Calculated properties

ordered K₀.₇₅Rb₀.₂₅I in No. 65 by PET-MAD-S 1.6+D3(BJ) (machine-learned potential) (remark: without LO-TO splitting) → top zone-centre optical mode 126 cm^-1
RhBa in No. 194 by GGA-PBEsol (remark: without LO-TO splitting) → top zone-centre optical mode 289 cm^-1
Cs2KAt3 in P-3m1 by PET-MAD-S 1.6 (machine-learned potential) (remark: doubtful: it relaxed to a cell whose proportions differ from the given one's by over 8%; without LO-TO splitting) → top zone-centre optical mode 111 cm^-1
Ge₇C in No. 25 by GGA-PBEsol (remark: without LO-TO splitting) → top zone-centre optical mode 585 cm^-1
ZnPdPtSc in No. 119 by HSE06 (remark: without LO-TO splitting) → top zone-centre optical mode 261 cm^-1
LuNaS₂ in No. 166 by GGA-PBEsol (remark: without LO-TO splitting) → top zone-centre optical mode 283 cm^-1
V₂MgO₆ in No. 12, (010) biaxial strain, ε = -2.4% by r²SCAN (remark: without LO-TO splitting) → top zone-centre optical mode 1020 cm^-1; vs experimental value: unstrained V2MgO6 (monoclinic brannerite-type, C2/m): highest zone-centre phonon 922 cm⁻¹ (powder, 300 K, Raman)
Mn₂N in No. 194, external pressure of 2 GPa by HISS (remark: without LO-TO splitting) → top zone-centre optical mode 667 cm^-1
Tl2SnPbSe3 in Cm by PET-MAD-S 1.6 (machine-learned potential) (remark: without LO-TO splitting) → top zone-centre optical mode 170 cm^-1
SiS₂ in No. 154, external pressure of 1.5 GPa by GGA-PBEsol (remark: without LO-TO splitting) → top zone-centre optical mode 542 cm^-1; vs experimental value: SiS2 (bulk chain structure of edge-sharing tetrahedra, Ibam) at ambient pressure: highest zone-centre phonon 630 cm⁻¹ (Raman)
ordered Zr₀.₅Hf₀.₅S₁.₅Te₀.₅ in No. 156, (0001) biaxial strain, ε = +1% by rVV10 (remark: without LO-TO splitting) → top zone-centre optical mode 304 cm^-1
CaMgTe2 in R-3m by GGA-PBEsol (remark: without LO-TO splitting) → top zone-centre optical mode 246 cm^-1
PtS in No. 131 by PET-MAD-S 1.6 (machine-learned potential) (remark: without LO-TO splitting) → top zone-centre optical mode 478 cm^-1
HfGeO₄ in No. 31 by r²SCAN (remark: without LO-TO splitting) → top zone-centre optical mode 821 cm^-1
MgHgO2 in R-3m by MACE-MPA-0 (machine-learned potential) (remark: without LO-TO splitting) → top zone-centre optical mode 642 cm^-1
beta-Ge3N4 in P63/m, at 15 GPa by GGA-PBEsol (remark: without LO-TO splitting) → top zone-centre optical mode 969 cm^-1; vs experimental value: Ge3N4 (Fd-3m) at ambient pressure: highest zone-centre phonon 856 cm⁻¹ (powder, Raman spectroscopy)